Computed values

Task: estimate the LDA result for Zn2GeTe4 in I-42m.
Answer: average volume per atom 29.2 Å3/atom

Q: What does HLE17 give for trigonal ordered Hf0.5Ti1.5Sn in P3m1, no. 156?
A: The computed energy gap is 0.00 eV.

Task: estimate the r2SCAN result for simple cubic Bi in Pm-3m, no. 221.
Answer: density 10.05 g/cm^3, avg. NN distance r_NN 3.256 Å, unit-cell parameter a 3.256 Å and avg. NN distance at the Bi site (6 neighbors) 3.256 Å
In the lab, Bi (phase not stated) shows a density of 9.8 g/cm³ (solid phase).

Task: estimate the r2SCAN result for Mg3La4Sn in R-3m (on the lattice of Mg3Y4Sn).
Answer: avg. NN distance r_NN 3.218 Å and average distance from the La site to its first coordination shell 3.410 Å

Q: What does r2SCAN+rVV10 give for tetragonal Mn5CoZn4 in P4/mmm, no. 123?
A: The computed energy gap is 0.00 eV.

Task: estimate the r2SCAN+D3(BJ) result for monoclinic ZrSeTe in P21/m, no. 11.
Answer: DOS near E_F (about ±0.2 eV) 0.086 states/eV per atom and energy relative to the P1 phase 0.59 meV/atom

Q: What does B1WC give for CaTiIrAl in F-43m (remark: without LO-TO splitting)?
A: The top zone-centre optical mode is 336 cm-1.

Q: What does HSEsol+SOC give for orthorhombic NiCuAl2 in Cmme, no. 67 (on the lattice of IrCuAl2)?
A: The DOS near E_F (about ±0.2 eV) is 0.283 states/eV per atom.

Q: What does GLLB-SC give for trigonal PbHg2S3 in P3m1, no. 156 (on the lattice of PbCd2S3) (remark: doubtful)?
A: The hole effective mass (harmonic mean over directions) is 0.791 m_0.

Task: estimate the r2SCAN+rVV10 result for tetragonal BaCu3Si in P4/nmm, no. 129.
Answer: E_f -0.13 eV/atom

Task: estimate the LDA result for tetragonal ordered SrRhGe0.5Si0.5 in P4mm, no. 99 (-3% biaxial strain in the (001) plane) (remark: doubtful: it relaxed to a cell whose proportions differ from the given one's by over 8%).
Answer: average volume per atom 22.2 Å3/atom

Q: What does PBEsol give for monoclinic AuPt5 in C2/m, no. 12 (at 16 GPa)?
A: The DOS near E_F (about ±0.2 eV) is 1.386 states/eV per atom.

Task: estimate the r2SCAN result for monoclinic CaAs4 in P21/c, no. 14.
Answer: density 4.135 g/cm^3, avg. NN distance r_NN 2.526 Å, unit-cell parameter a 5.803 Å, unit-cell parameter b 5.617 Å, c lattice constant 8.456 Å and angle between the a and c axes of the conventional cell 98.09 deg

Q: What does HSE06 give for trigonal CsInMo2O8 in P-3m1, no. 164 (+2.4% uniaxial strain along [11-20], other dimensions held)?
A: The computed energy gap is 5.78 eV.

Q: What does PBEsol+SOC give for hexagonal Pt2In in P63/mmc, no. 194?
A: The DOS near E_F (about ±0.2 eV) is 0.337 states/eV per atom.

Task: estimate the LDA result for monoclinic NaAgMnTe2 in Cm, no. 8 (at 1.5 GPa).
Answer: magnetization M 0.00 μ_B/atom

Q: What does HLE17 give for orthorhombic Cs3NbO4 in Imm2, no. 44?
A: The CBM effective mass is 0.64 m_0.

Task: estimate the HISS result for tetragonal La10Ag8ZnPt in I4/mmm, no. 139.
Answer: computed energy gap 0.00 eV

Q: What does TASK give for trigonal NaSrRhF6 in P312, no. 149 (+0.8% biaxial strain in the (0001) plane)?
A: The computed direct band gap is 2.845 eV.

Q: What does DD-r2SCANH give for CsHTe in P21/m (at 0.5 GPa)?
A: The computed direct band gap is 3.789 eV.

Q: What does BEEF-vdW give for tetragonal BaNb7O9 in P4/mmm, no. 123?
A: The DOS near E_F (about ±0.4 eV) is 0.279 states/eV per atom.

Task: estimate the rigid-ion Morse (force field) result for K2NiF4-type Sr2TiO4 (+1.5% uniaxial strain along [110]).
Answer: average volume per atom 14.0 Å3/atom
Measurements on unstrained Sr2TiO4 (I4/mmm) find a volume of 13.58 Å³/atom (diffraction).

Task: estimate the LDA result for LaRu3B2 in P6/mmm.
Answer: DOS near E_F (about ±0.2 eV) 0.684 states/eV per atom

Q: What does mTASK give for orthorhombic Au3Al in Immm, no. 71?
A: The reflectance (589 nm) is 69.22 %, the n(589 nm) is 1.976, the extinction coefficient at 589 nm is 4.102, the n(193 nm) is 1.477 and the extinction coefficient at 193 nm is 1.506.